Computed values

Formula & Space group & Case & Theory & Remark & Result & observed \\
\hline
Sr2CaIr & Pnma & neutral Ir-site vacancy, 32-atom cell, chemical potentials of the pure elements & OFR2 & doubtful: it includes the strain energy of another functional's geometry & defect formation energy 0.91 eV & - \\
(100) CsK2AsO4 surface & I-42m & film 12.7 angstroms in thickness & HSE03 & - & calculated E_g (direct) 4.196 eV & - \\
Rb2OsF6 & Fm-3m & - & DFT-PBEsol & - & magnetization M 0.22 Bohr magnetons per atom & - \\
Fe4IrAl5 & P4/mmm & (110) surface, 4.1 Å film & DFT-r2SCAN & - & N(E) within ~0.2 eV of E_F 0.372 states/eV per atom; near-E_F spin polarization -3.67 %; largest local magnetic moment (spin contribution) 2.837 μB & - \\
(010) Pb4SnSe2Te3 surface & Cm & film 4.4 angstroms in thickness & DFT-r2SCAN & - & surface energy per unit area 0.20 J m-2 & - \\
CaPd2O4 & I41/a & - & DFT-r2SCAN & - & unit-cell parameter a 5.762 Å; length of lattice vector c 10.23 Å & - \\
Sn3O4 & P21/c & - & HSE12 & - & calculated largest gap near E_F 2.718 eV; calculated electronic gap between occupied and empty levels 2.718 eV & Sn3O4 (P21/c): band gap = 2.61 eV (nanostructure, diffuse reflectance) \\
C7NH3Se & P1 & - & r²SCAN+rVV10 & - & calculated band gap 1.70 eV & - \\
V6Pd3NiAg2 & C2/m & - & r²SCAN+rVV10 & - & ΔE_f 0.05 eV per atom & - \\
(10-10) WTi2O6 surface & P-31m & film 4.3 angstroms in thickness & HSEsol & doubtful: this k-mesh is coarse for a metal & E_vac − E_F 3.22 eV & - \\
BaLaTi2O6 & P4/mmm & neutral N interstitial, 30-atom cell, from the pure elements & vdW-DF & doubtful: it includes the strain energy of another functional's geometry & defect formation energy 3.05 eV & - \\
Nb5Se2 & I4/mmm & free-standing 2D crystal, number of layers: 2 & DFT (LDA) & - & E_vac − E_F 4.32 eV & - \\
(101) MgIn2Po4 surface & I-42m & film 17.1 angstroms in thickness & DFT (LDA) & - & E_vac − E_VBM 4.87 eV & - \\
Sc3FeSi3 & C2/m & - & DFT-HSE06 & - & N(E) within ~0.4 eV of E_F 0.419 states/eV per atom & - \\
NbSe2 & P-6m2 & - & DFT (LDA) & - & N(E) within ~0.4 eV of E_F 0.761 states/eV per atom & - \\
NbWSi2C4 & P3m1 & N-on-C substitution (next to 1 Si and 3 W), 1 out of 16 & optB88-vdW & doubtful: it includes the strain energy of another functional's geometry & ΔE_sub -1.67 eV & - \\
MgFe2 & P63/mmc & (10-10) surface, 4.1 Å film & DFT-r2SCAN & - & avg. NN distance r_NN 2.541 Å; film thickness measured between the outermost atomic centers 2.811 Å; minimum interatomic distance 2.375 Å & - \\
(100) TaPt2Pd surface & Pmmn & film 13.6 angstroms in thickness & DFT (LDA) & doubtful: it includes the strain energy of another functional's geometry & surface energy per unit area 2.35 J m-2 & - \\
MgCdZn4S6 & Cm & - & DFT-r2SCAN & - & V/N 20.9 Å3/atom & - \\
Ta2MoPd & P4/mmm & (110) surface, 11.4 Å film & DFT-r2SCAN & - & avg. NN distance r_NN 2.680 Å; film thickness measured between the outermost atomic centers 9.055 Å; minimum interatomic distance 2.632 Å & - \\
LaPtInGa2 & P4/nmm & neutral Pt-on-La antisite defect, supercell of 30 atoms & HSEsol & - & N(E) within ~0.4 eV of E_F 0.371 states/eV per atom & - \\
Pd5Al2 & P-1 & neutral Pd-site vacancy (13-fold site), supercell of 28 atoms & DFT-HSE06 & - & N(E) within ~0.4 eV of E_F 0.294 states/eV per atom & - \\
CrIr4 & - & (110)-oriented slab, approx. thickness: 8 Å, orientation: {210} (parent cubic basis) & SCAN+rVV10 & - & magnetization M 0.44 Bohr magnetons per atom & - \\
Y2Co2Ga & Cmmm & - & DFT-r2SCAN & doubtful & arithmetic mean of the Voigt and Reuss shear moduli 38.35 GPa; Young's modulus (Voigt–Reuss–Hill average) 99.10 GPa; Poisson's ratio (Hill) 0.292; longitudinal wave speed c_L in a polycrystal 4.574 km s⁻¹; speed of sound (shear waves, polycrystal) 2.479 km s⁻¹; elastic-constant Debye temperature T_D 306.2 K & - \\